Task: estimate the r²SCAN result for TaPt (No. 123).
Answer: cell volume per atom 16.2 Å3/atom

Q: What does GGA-PBEsol give for Ni2Si (dinickel silicide) (No. 129) (remark: doubtful: the average over energy may be far from the value at the Fermi level itself, and can even change the other way)?
A: The average DOS within approximately ±0.2 eV of the Fermi level is 0.226 states/eV per atom.

Q: What does PET-OMat-S (machine-learned potential) give for Sr2CuPbTe4 (No. 10)?
A: The E_form is -0.79 eV per atom.

Task: estimate the LDA result for Cs2LiAlCl6 (No. 225) (using the Cs2LiScCl6 cell parameters).
Answer: calculated energy gap 3.85 eV

Task: estimate the PET-MAD-S 1.6 (machine-learned potential) result for Cd3Hg2S4Te (No. 44) (biaxially strained by -3% in the (100) plane).
Answer: strain energy per atom 11.65 meV atom⁻¹ and mean in-plane stress σ∥ (positive = tensile) -2.209 GPa

Q: What does r²SCAN give for Ti3Cu2Al3 (No. 156)?
A: The cell volume per atom is 15.7 Å3/atom.

Q: What does r²SCAN give for Li3Lu2ScTe6 (No. 162)?
A: The static dielectric constant κ is 19.2.

Task: estimate the HSE06 result for MgCdSe2 (P-4m2).
Answer: length of lattice vector a 4.285 Å, c-axis lattice parameter 12.05 Å, ρ_calc 4.423 g/cm³ and avg. NN distance rNN 2.609 Å

Q: What does SevenNet-l3i5 (machine-learned potential) give for ZrAuGa (No. 216) (+1.5% [001] uniaxial strain, lateral dimensions fixed)?
A: The strain energy per atom is 2.054 meV atom⁻¹ and the uniaxial stress (tension positive) is 2.042 GPa.

Task: estimate the GW (G0W0@HSE06) result for SrMg2AsSb (No. 156) (using the CaMg2AsSb cell parameters).
Answer: calculated smallest direct gap 2.311 eV

Task: estimate the HSE06 result for PtLi2In (No. 123) (using the PtAu2In cell parameters).
Answer: average DOS within approximately ±0.2 eV of the Fermi level 0.297 states/eV per atom and average electron speed at the Fermi level 9.264 10⁵ m/s

Q: What does TPSSh give for Cs2NaInCl6 (cesium sodium indium chloride) (No. 225)?
A: The calculated smallest direct gap is 4.233 eV.
When Cs2NaInCl6 (Fm-3m) is measured, the optical gap is 4.9 eV (powder, UV-vis absorption).

Q: What does GGA-PBEsol give for MgPd2Cd3 (No. 191) (remark: without LO-TO splitting)?
A: The maximum zone-center phonon frequency (no LO-TO splitting) is 250 1/cm.

Task: estimate the r²SCAN result for Lu2CrO6 (I-42m) (+3% shear strain between [110] and [001]) (remark: without LO-TO splitting).
Answer: maximum zone-center phonon frequency (no LO-TO splitting) 981 1/cm

Q: What does TASK give for MgV2S6 (C2/m)?
A: The calculated smallest direct gap is 1.245 eV.

Task: estimate the HISS+SOC result for HfTiMo2 (No. 123) (remark: doubtful: it relaxed to a cell whose proportions differ from the given one's by over 8%).
Answer: calculated energy gap 0.00 eV

Task: estimate the HSE06 result for Zn2Hg2STe3 (No. 160).
Answer: calculated smallest direct gap 0.173 eV

Q: What does rVV10 give for Ga2SeS (No. 160) (-0.5% strain applied along the [1-100] axis) (remark: without LO-TO splitting)?
A: The maximum zone-center phonon frequency (no LO-TO splitting) is 325 1/cm.
In the lab, unstrained GaSe0.5S0.5 (alloy, layered hexagonal, P63/mmc) shows a highest zone-centre phonon of 340 cm⁻¹ (Raman spectroscopy).

Task: estimate the vdW-DF-cx result for LaH2I (No. 166).
Answer: bulk modulus K 32 GPa

Q: What does LDA give for InAl5N6 (No. 157)?
A: The cell volume per atom is 11.0 Å3/atom.

Q: What does r²SCAN give for Hg3ZnS3Te (No. 160)?
A: The cell volume per atom is 26.4 Å3/atom.

Q: What does HSE06 give for RhPd (No. 141) (remark: without LO-TO splitting)?
A: The maximum zone-center phonon frequency (no LO-TO splitting) is 242 1/cm.

Q: What does r²SCAN give for Hg4SSeTe2 (No. 121)?
A: The length of lattice vector a is 6.328 Å, the c-axis lattice parameter is 12.59 Å, the ρ_calc is 7.699 g/cm³ and the avg. NN distance rNN is 2.671 Å.

Task: estimate the HSE06 result for LiBa4CuC2O10 (No. 121) (-0.75% strain applied along the [100] axis).
Answer: calculated energy gap 2.74 eV

Q: What does MACE-MPA-0 (machine-learned potential) give for Ga4SbPBi2 (No. 82)?
A: The E_form is -0.12 eV per atom.

Q: What does LC-ωPBE give for GaBP2 (No. 115)?
A: The calculated energy gap is 5.54 eV.

Q: What does AFQMC give for zinc blende strontium oxide?
A: The bulk modulus K is 68 GPa.
Measurements on SrO (phase not stated) find a bulk modulus of 87.7 GPa (80 K, from single-crystal elastic constants).

Task: estimate the r²SCAN result for Al2B3P5 (No. 44).
Answer: polycrystalline transverse sound velocity 5.945 km s⁻¹ and Debye temperature (elastic) 795.5 K

Q: What does HSE06 give for L12 TiPd3 (Pm-3m) (+1% biaxial strain in the (001) plane)?
A: The frequency of the lowest Γ-point optical mode (negative values denote imaginary frequencies) is 115.4 1/cm.

Task: estimate the GGA-PBEsol result for Be3HgS3Se (P3m1).
Answer: E_form -0.71 eV per atom

Q: What does r²SCAN give for Cd4HgTe5 (No. 160)?
A: The length of lattice vector a is 4.642 Å, the c-axis lattice parameter is 56.77 Å, the ρ_calc is 6.059 g/cm³ and the avg. NN distance rNN is 2.840 Å.

Task: estimate the MACE-MPA-0 (machine-learned potential) result for Al4NP2As (No. 8).
Answer: bulk modulus K 99 GPa